## Sr2BiSbO6 (space group R-3, no. 148), at a pressure of 2 GPa
CHGNet 0.3.0 (machine-learned potential) results
V/N: 15 Å³ per atom

## PbReF6 (space group R-3, no. 148)
HSE06 results
V/N: 20 Å³ per atom

## La3LuAu4O4 (space group I4mm, no. 107)
SevenNet-l3i5 (machine-learned potential) results
V/N: 20 Å³ per atom

## Sr2OI2 (space group Ibam, no. 72), ε_biax = +2% in the (100) plane
r2SCAN results
V/N: 32 Å³ per atom
experimental value: unstrained Sr2OI2 (Ibam): volume 31.09 Å³/atom (173 K, diffraction)

## Rb4Li2BiSb (space group Amm2), -3% uniaxial strain along [001]
HSE06 results
V/N: 40 Å³ per atom

## TaRh2 (space group Cmmm, no. 65), ε_biax = +1.6% in the (001) plane
optB88-vdW results
V/N: 15 Å³ per atom

## Nb3Ir (space group Pm-3n, no. 223), ε_biax = -0.5% in the (001) plane
r2SCAN results
V/N: 17 Å³ per atom
experimental value: unstrained Nb3Ir (Pm-3n): volume 16.92 Å³/atom (diffraction)

## Ru3Ir (space group P6_3/mmc, no. 194)
PBEsol results
V/N: 13 Å³ per atom

## CaLaIrRuSn2 (space group Pmm2)
r2SCAN+rVV10+SOC results
V/N: 24 Å³ per atom

## Rb4PbP2 (space group R-3m, no. 166)
r2SCAN+SOC results
V/N: 43 Å³ per atom

## LuYTl2Te3S (space group Pm)
PBEsol results
V/N: 31 Å³ per atom

## HfTiPt2W2 (space group Imm2, no. 44)
r2SCAN results
V/N: 17 Å³ per atom

## gallium(III) phosphide (GaP) (space group P4_2/mnm, no. 136)
PBEsol results
V/N: 21 Å³ per atom
experimental value: GaP (F-43m): volume 20.24 Å³/atom (diffraction)

## Sc2Rh6B (space group Fm-3m, no. 225)
HISS results
V/N: 14 Å³ per atom

## BaMg2Cu2 (space group I4/mmm, no. 139), uniaxial strain ε = -0.75% along [001]
LDA results
V/N: 22 Å³ per atom

## ZnZr2Ti (space group P4/mmm, no. 123)
PBEsol results
remark: doubtful: it relaxed to a cell whose proportions differ from the given one's by over 8%
V/N: 19 Å³ per atom